LuN<sub>2</sub> (lutetium nitride) in Fm-3m, #225 was studied in DFT (PBE), where its volume equals 13.1 Å3/atom.
Within DFT (PBEsol), fluorite TiO<sub>2</sub> is found to have a volume of 9.1 Å3/atom. Experimentally, TiO2 (P42/mnm) has a volume of 10.38 Å³/atom (diffraction).
NbSnSe2Te2 in P2/m was studied in DFT (LDA), where its volume equals 26.4 Å3/atom.
Within optB88-vdW, CuO in P4/nmm is found to have a volume of 12.1 Å3/atom. In the lab, CuO (C2/c) shows a volume of 10.11 Å³/atom (diffraction).
Within DFT (PBEsol), α-AlLiO<sub>2</sub> in R-3m, #166 ((0001)-plane biaxial strain: +1.5%) is found to have a volume of 8.3 Å3/atom. In experiments on unstrained AlLiO2 (P41212), the volume is 10.43 Å³/atom (345 K, diffraction).
LaNbS4 in I-4m2 (at 3 GPa) was studied in DFT (PBEsol), where its volume equals 25.8 Å3/atom.
Within EAM (force field), WMo in Cmmm is found to have a volume of 15.8 Å3/atom.
CePt<sub>2</sub>Si<sub>2</sub> (cerium platinum silicide) in P4/nmm, #129 was studied in DFT (PBE), where its volume equals 17.8 Å3/atom.
HgCdSTe in P4/mmm, #123 (pressure: 3 GPa) was studied in DFT (PBEsol), where its volume equals 22.9 Å3/atom.
Ba2LaRuO6 in P-1 ([100] axis strained uniaxially by +2%) was studied in SevenNet-0 (machine-learned potential) (remark: doubtful), where its volume equals 16.2 Å3/atom. When unstrained Ba2LaRuO6 (P-1) is measured, the volume is 15.59 Å³/atom (diffraction).
Within optB88-vdW, cubic SnSrO<sub>3</sub> is found to have a volume of 14.0 Å3/atom. Experiment gives SnSrO3 (Pnma) a volume of 13.07 Å³/atom (diffraction).
Within MACE-MPA-0 (machine-learned potential), Al<sub>3</sub>As<sub>2</sub>Sb in I-4m2, #119 (-1.5% [001] uniaxial strain) is found to have a volume of 25.2 Å3/atom.
Within DFT (PBE), CaMnSi (calcium manganese silicide) in P4/nmm, #129 is found to have a volume of 20.0 Å3/atom. When CaMnSi (P4/nmm) is measured, the volume is 20.81 Å³/atom (diffraction).
Within DFT (r2SCAN), AlInPSb in Pmm2, #25 is found to have a volume of 27.2 Å3/atom.
intermetallic CuRu<sub>3</sub>Al<sub>2</sub> in P-3m1, #164 was studied in PET-OMat-S (machine-learned potential), where its volume equals 13.3 Å3/atom.
Mg<sub>2</sub>HfO<sub>4</sub> (magnesium hafnium oxide) in Imma, #74 was studied in DFT (PBEsol), where its volume equals 11.7 Å3/atom.
Within DFT (LDA), TaVTe2 in R-3m is found to have a volume of 18.9 Å3/atom.
Ge<sub>3</sub>Si in R3m, #160 was studied in GFN1-xTB (tight binding), where its volume equals 23.7 Å3/atom.
intermetallic TiRh<sub>2</sub>CuAl<sub>8</sub> in Cmmm, #65 (+3% [001] uniaxial strain) was studied in PET-OMAD-S (machine-learned potential), where its volume equals 17.6 Å3/atom.
GaAgSeTe in Cm, #8 was studied in DFT (r2SCAN), where its volume equals 23.4 Å3/atom.
Within PET-OMat-S (machine-learned potential), intermetallic TiCuAl in P3m1, #156 is found to have a volume of 14.9 Å3/atom.
Within DFT (PBEsol), Ta<sub>2</sub>TiVSi<sub>4</sub> (tantalum titanium vanadium silicide) in P2/m, #10 is found to have a volume of 15.9 Å3/atom.
Within PET-MAD-S 1.6 (machine-learned potential), GaSb (gallium antimonide) is found to have a volume of 28.9 Å3/atom.
intermetallic ZrCd<sub>2</sub> in P6<sub>3</sub>/mmc, #194 was studied in SevenNet-l3i5 (machine-learned potential), where its volume equals 22.0 Å3/atom.